[r2SCAN] Ba₂O₇Ta₂(001) surface in Immm: surface energy = 0.60 J/m²
[r2SCAN] KMo₂O₅ in Pnma: density = 4.63 g/cm³, energy above competing phases = 128 meV/atom, cohesive energy = 5.35 eV/atom
[r2SCAN] S₂₄V₁₃ in C2/m: density = 3.57 g/cm³, energy above competing phases = 22 meV/atom, cohesive energy = 4.64 eV/atom, states at Fermi level = 0.27 per eV per atom
[G0W0 from r²SCAN] NaS₂Sb in R3̄, start: r²SCAN: least direct gap by G0W0 from r2SCAN = 3.18 eV, excess of the least direct gap over the band gap by G0W0 from r2SCAN = 0.20 eV [expt.: NaS2Sb (alloy, Fm-3m): smallest direct gap 2.0 eV (film, optical absorption)]